First-principles data

Calculations on ordered W0.5Mo0.5S3 in #99 with rSCAN (remark: doubtful: it includes the strain energy of another functional's geometry) yield a formation energy per atom of -0.14 eV per atom.

Calculations on ordered Cd0.8Zn0.2O in #166 (+0.8% biaxial strain in the (0001) plane) with DFT-PBEsol yield a cell volume per atom of 12.4 Å³ per atom.

With MACE-MPA-0 (machine-learned potential), we obtain for Cd3In2SiO8 in Cm (+1% biaxial strain in the (100) plane) a cell volume per atom of 13.8 Å³ per atom.

With GFN1-xTB (tight binding), we obtain for TiMoS4 in #187 (remark: doubtful: it relaxed to a cell whose proportions differ from the given one's by over 8%) a cell volume per atom of 17.6 Å³ per atom.

With GLLB-SC, we obtain for ordered GaSe0.625S0.375 in #8 (-3.6% biaxial strain in the (100) plane) a computed VBM–CBM gap of 2.71 eV.

Calculations on B2 RhAl in Pm-3m (at 10 GPa) with DFT-r2SCAN yield a density of electronic states g(E) within roughly 0.2 eV on either side of the Fermi level of 0.229 states/eV per atom and an avg. Fermi velocity vF of 6.388 10⁵ m/s.

Calculations on GaSbTe3 in Cc with SevenNet-l3i5 (machine-learned potential) yield a cell volume per atom of 36.0 Å³ per atom.

Calculations on K2CrAgBr6 in Fm-3m with PET-OMat-S (machine-learned potential) yield a longitudinal wave velocity of the polycrystalline aggregate of 3.070 km/s, an isotropic aggregate VS of 1.508 km/s and an elastic-constant Debye temperature TD of 161.1 K.

With BLYP, we obtain for MnTi2O4 spinel (+0.5% uniaxial strain along [110]) a net spin moment of 0.51 μB/atom.

With PBE0, we obtain for lanthanum aluminate in #156 a computed direct band gap of 4.974 eV. In experiments on LaAlO3 (R-3c), the band gap is 5.6 eV (single crystal, optical measurement).

Calculations on ordered Ge0.5Si0.5O2 in #187 with PW91 yield an average electron effective mass of 0.54 m0.

With DFT-PBEsol, we obtain for ZrSi2O in #65 a cell volume per atom of 14.6 Å³ per atom.

With DFT-r2SCAN, we obtain for TiVSi4 in #22 (at 1.5 GPa) a cell volume per atom of 13.1 Å³ per atom.

With DFT-PBE, we obtain for a two-dimensional (2D) nanosheet of HfSeTe a CBM depth below vacuum of 4.78 eV.

Calculations on V3NiSi4 in #146 with PET-OMat-S (machine-learned potential) yield a lowest ω_opt(Γ) (< 0 if imaginary) of 153.8 cm⁻¹.

With DFT-PBE, we obtain for LaYN2 in C2/m a cell parameter a of 11.98 Å, a unit-cell edge length b of 3.610 Å, a c-axis lattice parameter of 6.313 Å, a calculated density of 6.327 g/cm^3, a nearest-neighbor distance averaged over all atoms of 2.484 Å and a conventional unit cell angle β of 100.4 °.

Calculations on RuVO4 in #65 with vdW-DF-cx yield a density of electronic states g(E) within roughly 0.2 eV on either side of the Fermi level of 0.576 states/eV per atom.

Calculations on ordered MoS1.5Se0.5 in #156 (-3% uniaxial strain along [0001], other dimensions held) with GW (G₀W₀@PBE) (remark: doubtful) yield a computed direct band gap of 1.797 eV.

With DFT-r2SCAN, we obtain for L12 ScIn3 (remark: doubtful) a density of electronic states g(E) within roughly 0.2 eV on either side of the Fermi level of 0.487 states/eV per atom and an avg. Fermi velocity vF of 6.067 10⁵ m/s.

Calculations on Sr3NAs in #62 (on the lattice of Ca3NAs) with PW91 yield a directionally averaged hole effective mass (harmonic mean) of 0.514 m0.

Calculations on Ba2Zr2Ti3O12 in #148 (+4.5% uniaxial strain along [11-20]) with DFT-PBEsol (remark: doubtful) yield a directionally averaged hole effective mass (harmonic mean) of 1.922 m0.

Calculations on LaPtSi in #109 with DFT-PBE yield a calculated density of 8.971 g/cm^3, a nearest-neighbor distance averaged over all atoms of 2.701 Å, a cell parameter a of 4.279 Å, a c-axis lattice parameter of 14.64 Å and an average distance from the Pt site to its 3 nearest neighbors of 2.455 Å. In experiments on it, a = 4.247, c = 14.515 Å (powder XRD).

With DFT-PBE, we obtain for TiTa2NbC4 in #10 (+1.6% uniaxial strain along [010], other dimensions held) a density of electronic states g(E) within roughly 0.2 eV on either side of the Fermi level of 0.336 states/eV per atom, an E(ε) − E(0) of 4.966 meV/atom and a uniaxial stress σ (positive in tension) of 8.819 GPa.

With DFT-PBE, we obtain for IGZO in #160 a formation energy per atom of -1.64 eV per atom.